- tetragonal In7Ir2Ca in No. 139: DFT-r2SCAN length of lattice vector a 4.588 Å, c-axis lattice parameter 21.65 Å
- hexagonal Fe5Si3 in No. 193, Cu_Si, 1 out of 12: DFT (LDA) (remark: doubtful: it includes the strain energy of another functional's geometry) substitution energy 2.78 eV
- monoclinic AuCuF5 in No. 15, neutral v_F (next to 1 Au), pure-element reservoirs, 28-atom supercell: r2SCAN+rVV10 E_form 2.43 eV
- 1T-PdSe2, neutral v_Pd, 27 atoms/cell: r2SCAN+rVV10 average nearest-neighbor outward relaxation at the defect site 0.061 Å, max. displacement of host atoms 0.069 Å
- monoclinic ordered W0.4Mo0.6S0.8Se1.2 in No. 8, nanosheet, 1-layer: r2SCAN+D3(BJ) CBM depth below vacuum 4.01 eV
- triclinic Ag2RhSr5 in No. 2, Ru_Rh, 1 out of 4: DFT-HSE06 average DOS within approximately ±0.4 eV of the Fermi level 0.529 states/eV per atom
- monoclinic Zn5PtY2 in No. 11, Ni_Zn (9-fold site), 1 out of 20: DFT-HSE06 average DOS within approximately ±0.4 eV of the Fermi level 0.414 states/eV per atom
- In4Ga2AlP7 in Cm, neutral In interstitial, 42-atom cell: DFT (LDA) calculated widest DOS gap near the Fermi level E_F 0.360 eV, calculated electronic gap between occupied and empty levels 0.000 eV
- trigonal Bi2CuPt in No. 164: DFT-r2SCAN mean atomic volume 22.3 Å³ per atom
- trigonal VZr2Hf2S10 in No. 156: r2SCAN+D3(BJ) length of lattice vector a 3.594 Å, c-axis lattice parameter 28.88 Å
- triclinic Zn2CuP2O8(001) surface in No. 2, t_film = 6.1 Å: PBEsol+SOC maximum site-projected spin moment 0.588 μ_B, maximum absolute m_orb over all atomic sites 0.093 μ_B
- ilmenite TiNiO3 in No. 148: SevenNet-l3i5 (machine-learned potential) mean atomic volume 10.4 Å³ per atom [expt.: volume 10.08 Å³/atom (diffraction)]
- tetragonal Sn3Pd12Mo in No. 123, neutral v_Sn (site 2 of 2), pure-element reservoirs, 32-atom supercell: DFT-PBEsol E_form 3.04 eV
- fluorite-type PtSn2 in Fm-3m, Fe substituting for Sn, 1 in 16: DFT-PBEsol (remark: doubtful) substitution energy 1.28 eV
- orthorhombic Pt3Ru5 in No. 35, neutral v_Pt (site 2 of 2), 32 atoms/cell: DFT-HSE06 average DOS within approximately ±0.4 eV of the Fermi level 0.866 states/eV per atom
- PdPtMg3, (001) slab, approximately 9 Å in thickness, {110}-oriented in the parent tetragonal frame, lithium in place of the outermost magnesium: DFT-HSE06 vacuum work function 3.48 eV
- tetragonal Pt9TaHf2 in No. 123, neutral v_Pt (site 2 of 4), 24 atoms/cell: DFT-r2SCAN average DOS within approximately ±0.4 eV of the Fermi level 0.564 states/eV per atom
- Tl2Se2O5 in P1, neutral O vacancy (site 2 of 5), 27-atom cell: DFT-HSE06 calculated widest DOS gap near the Fermi level E_F 3.208 eV, calculated electronic gap between occupied and empty levels 3.208 eV
- monoclinic Y3Te2S2(001) surface in No. 12, t_film = 14.4 Å: HSEsol calculated band gap 0.00 eV
- tetragonal SnScY in No. 129, neutral v_Sc, pure-element reservoirs, 24-atom supercell: DFT-PBEsol E_form 1.86 eV
- orthorhombic ordered In0.6Al0.4As0.8Sb0.2(010) surface in No. 44, t_film = 8.5 Å: DFT-HSE06 calculated direct band gap 1.379 eV
- rhombohedral AlGa2Ca4(0001) surface in No. 166, t_film = 16.7 Å: DFT-r2SCAN average DOS within approximately ±0.2 eV of the Fermi level 0.474 states/eV per atom
- tetragonal Au4LaBa(100) surface in No. 119, t_film = 8.4 Å: MS1 average DOS within approximately ±0.2 eV of the Fermi level 0.507 states/eV per atom
- monoclinic Al3ZnSr2 in No. 8, Ba_Sr (site 2 of 2), 1 out of 8: DFT-r2SCAN average DOS within approximately ±0.4 eV of the Fermi level 0.426 states/eV per atom